crystal, symmetry, case, functional, remark, result, experiment
TaGa3, I4/mmm, +2% biaxial strain in the (001) plane, DFT-PBEsol, -, perpendicular strain ε⊥ along the (001) normal -1.045 %, -
AsTaCl8, P2, -, DFT-PBE, -, hole conductivity effective mass (directional harmonic mean) 2.042 mₑ, -
defect chalcopyrite zinc gallium sulfide, "I-4, No. 82", uniaxially strained by -1% along [100], DFT-PBEsol, -, hole conductivity effective mass (directional harmonic mean) 0.505 mₑ; strain energy Es 0.358 meV atom⁻¹; uniaxial stress (tension positive) -0.476 GPa, -
rhombohedral VTiCN, "R3m, No. 160", uniaxially strained by -2% along [1-100], DFT-PBEsol, -, mean transverse normal strain 0.484 %, -
Sr2MgWO6, I4/m, -, DFT (LDA), -, average volume per atom 11.9 A^3/atom, -
tetragonal MgGd2Ge2, "P4/mbm, No. 127", "uniaxially strained by +1.5% along [001], zero transverse strain", MACE-MPA-0 (machine-learned potential), -, strain energy Es 2.443 meV atom⁻¹; uniaxial stress (tension positive) 2.225 GPa, -
cubic TiPtZn2, "Fm-3m, No. 225", -, DFT-r2SCAN, -, Fermi-surface average of vF 2.190 10⁵ m/s, -
rhombohedral Zr2Ti4NbN7, "R-3m, No. 166", at 12 gigapascals, rSCAN, -, average volume per atom 10.0 A^3/atom, -
monoclinic YScAl2N4, "P2/m, No. 10", -, SevenNet-l3i5 (machine-learned potential), -, bulk modulus 184 GPa, -
tetragonal Cd2HgTe3, "I-4m2, No. 119", -1.6% biaxial strain parallel to (001), DFT-PBEsol, -, lowest Γ-point phonon frequency excluding acoustic modes (imaginary reported as negative) 24.15 1/cm, -
β-titanium, -, -, RPBE, -, density of states within about 0.2 eV of the Fermi energy 2.175 states/eV per atom; Fermi-surface average of vF 3.111 10⁵ m/s, -
CuPt-ordered InGaP2, -, -, DFT-PBEsol, -, lowest Γ-point phonon frequency excluding acoustic modes (imaginary reported as negative) 62.79 1/cm, -
tetragonal LuNi2Si2, "I4/mmm, No. 139", -2% biaxial strain parallel to (001), PET-MAD-S 1.6 (machine-learned potential), -, average volume per atom 13.9 A^3/atom, -
Ba2LaRuO6, R-3, at 5 GPa, PET-OMat-S+D3(BJ) (machine-learned potential), -, average volume per atom 15.2 A^3/atom, Ba2LaRuO6 (P-1) at ambient pressure: volume = 15.59 Å³/atom (diffraction)
tetragonal Hf2ZrTiO8, "I-42m, No. 121", -, DFT-PBE, -, theoretical Eg^dir 3.440 eV, -
rhombohedral Fe2Co3Pt3, "R-3m, No. 166", -, PW91, -, net spin moment 1.54 μB per atom, -
monoclinic W3MoGeSi7, "Cm, No. 8", +3.6% biaxial strain parallel to (001), DFT-PBEsol, -, density of states within about 0.4 eV of the Fermi energy 0.165 states/eV per atom; strain energy Es 51.85 meV atom⁻¹; average of the two in-plane principal stresses (tension taken as positive) 15.83 GPa, -
rhombohedral KLiTa2O6, "R3, No. 146", -2.4% biaxial strain parallel to (0001), rev-vdW-DF2, -, effective mass of electrons 1.13 mₑ, -
trigonal Co2Cu, "P-3m1, No. 164", -, EAM (force field), -, lowest Γ-point phonon frequency excluding acoustic modes (imaginary reported as negative) 102.8 1/cm, -
tetragonal Cr2OSe, "P-4m2, No. 115", FM ordering, DFT (LDA), -, average volume per atom 14.7 A^3/atom, -
Sr3Zr3In2N2, P-4m2, -, DFT-PBEsol, -, average volume per atom 21.9 A^3/atom, -
nitratine (NaNO3), R-3c, at 1.5 GPa, HSE06@PBE, -, theoretical bandgap energy 5.16 eV, -
hexagonal Li2MgSb, "P63/mmc, No. 194", -, DFT-PBE, -, average volume per atom 22.3 A^3/atom, -
wurtzite CdS, P63mc, -2.4% biaxial strain in the (0001) plane, PET-MAD-S 1.6+D3(BJ) (machine-learned potential), -, strain energy Es 8.090 meV atom⁻¹; average of the two in-plane principal stresses (tension taken as positive) -2.137 GPa, -
hexagonal NbWSe4, "P-6m2, No. 187", -1.2% biaxial strain parallel to (0001), GFN1-xTB (tight binding), -, average volume per atom 18.0 A^3/atom, -
monoclinic Si3GeO8, "C2/m, No. 12", -, PBE+rVV10L, -, effective mass of electrons 0.42 mₑ, -
orthorhombic WGeSi, "Cmmm, No. 65", -1.2% biaxial strain parallel to (001), DFT-PBE, -, density of states within about 0.2 eV of the Fermi energy 0.171 states/eV per atom; strain energy Es 6.792 meV atom⁻¹; average of the two in-plane principal stresses (tension taken as positive) -6.321 GPa, -
tetragonal HfVN2, "P4/mmm, No. 123", "AFM, alternating (100) planes", DFT-PBEsol, doubtful, density of states within about 0.4 eV of the Fermi energy 0.564 states/eV per atom; maximum spin magnetic moment on a single atom 1.344 μB; energy relative to the solution obtained from ferromagnetic initial spins -32.75 meV per V atom, -
orthorhombic NbVO5, "Pnma, No. 62", +1.2% biaxial strain parallel to (001), DFT-PBEsol, -, theoretical Eg^dir 1.946 eV, -
tetragonal HfZrO4 (hafnium zirconate), "I41/a, No. 88", -, MACE-MPA-0 (machine-learned potential), -, formation energy -3.59 eV/atom, -
PdNiSi2, Pmn21, -, optB88-vdW, -, average volume per atom 14.0 A^3/atom, -
Sr2ScTaO6, P4/mmm, -, PET-OMAD-S (machine-learned potential), -, bulk modulus 157 GPa, -